HSE06 run on V2SiN2S2 (P-6m2), neutral S vacancy, 28-atom cell (remark: doubtful) finished: calculated widest DOS gap near the Fermi level EF = 0.225 eV, calculated gap between the highest occupied and lowest unoccupied levels = 0.225 eV
r²SCAN+D3(BJ)-ATM run on HgZnTe₂ (P1), neutral Te vacancy (site 5 of 6), 24-atom host supercell finished: calculated widest DOS gap near the Fermi level EF = 1.054 eV, calculated gap between the highest occupied and lowest unoccupied levels = 1.054 eV
HSE06 run on Ta₃O₇F (Cmmm), S substitutional on O (site 3 of 3), 14.3% S substitution finished: calculated widest DOS gap near the Fermi level EF = 2.675 eV, calculated gap between the highest occupied and lowest unoccupied levels = 2.675 eV
r²SCAN+rVV10 run on beta-GaSe (P63/mmc) finished: calculated widest DOS gap near the Fermi level EF = 1.466 eV, calculated gap between the highest occupied and lowest unoccupied levels = 1.466 eV [lab value: band gap 2.0 eV]
evGW0@r²SCAN run on wurtz-stannite Cu₂HgSiS₄ finished: calculated widest DOS gap near the Fermi level EF = 1.318 eV, calculated gap between the highest occupied and lowest unoccupied levels = 1.318 eV
HSE06 run on NiAl₂O₄ (Imma), neutral Al vacancy (4-fold site), 28-atom host supercell finished: calculated widest DOS gap near the Fermi level EF = 1.471 eV, calculated gap between the highest occupied and lowest unoccupied levels = 0.000 eV, total spin moment ms of the cell = 5 μB, largest atomic spin magnetic moment = 1.352 μB [lab value: undoped NiAl2O4 (spinel, Fd-3m): optical gap 3.34 eV (ceramic, 298 K, UV-Vis absorption)]
PBEsol run on Cs₂SeF₂Cl₄ (I4/mmm) finished: calculated widest DOS gap near the Fermi level EF = 2.604 eV, calculated gap between the highest occupied and lowest unoccupied levels = 2.604 eV
evGW0@r²SCAN run on CaGe2O5 (P-1) finished: calculated widest DOS gap near the Fermi level EF = 5.487 eV, calculated gap between the highest occupied and lowest unoccupied levels = 5.487 eV
HSE06 run on In3Ga3STe5, neutral Te-on-S antisite in a sheet, 60-atom cell finished: calculated widest DOS gap near the Fermi level EF = 1.914 eV, calculated gap between the highest occupied and lowest unoccupied levels = 1.914 eV
HSE06 run on BiIn₂SbTe₆, neutral In on the Te site (site 4 of 6) in a sheet, 20-atom host supercell finished: calculated widest DOS gap near the Fermi level EF = 0.385 eV, calculated gap between the highest occupied and lowest unoccupied levels = 0.000 eV
PBEsol run on YAP (YAlO₃), P substitutional on O (4-fold site), 8.33% P substitution finished: calculated widest DOS gap near the Fermi level EF = 3.219 eV, calculated gap between the highest occupied and lowest unoccupied levels = 0.000 eV
PBE0 run on BaNi2Sn2O7 (I4/mmm), F substituting for O (6-fold site), 1 in 14 (remark: not the ground state; doubtful: the moment doesn't fit the electron count, so bands are partly filled on this k-mesh) finished: calculated widest DOS gap near the Fermi level EF = 1.645 eV, calculated gap between the highest occupied and lowest unoccupied levels = 0.000 eV, total spin moment ms of the cell = 7.75 μB, largest atomic spin magnetic moment = 1.702 μB
HSEsol run on Li₂InAlSe₄ (I4̄2m) finished: calculated widest DOS gap near the Fermi level EF = 2.435 eV, calculated gap between the highest occupied and lowest unoccupied levels = 2.435 eV
HSE06 run on Sb₃O₄Cl (P2/c), neutral Cl vacancy, 32-atom host supercell finished: calculated widest DOS gap near the Fermi level EF = 2.136 eV, calculated gap between the highest occupied and lowest unoccupied levels = 0.945 eV, total spin moment ms of the cell = 1 μB
HSEsol run on La2BiO5 (C2), S substituting for O (site 2 of 5), 1 in 20 finished: calculated widest DOS gap near the Fermi level EF = 1.670 eV, calculated gap between the highest occupied and lowest unoccupied levels = 1.670 eV
HSE06 run on Pb₄SSe₃ (Imm2) finished: calculated widest DOS gap near the Fermi level EF = 0.617 eV, calculated gap between the highest occupied and lowest unoccupied levels = 0.617 eV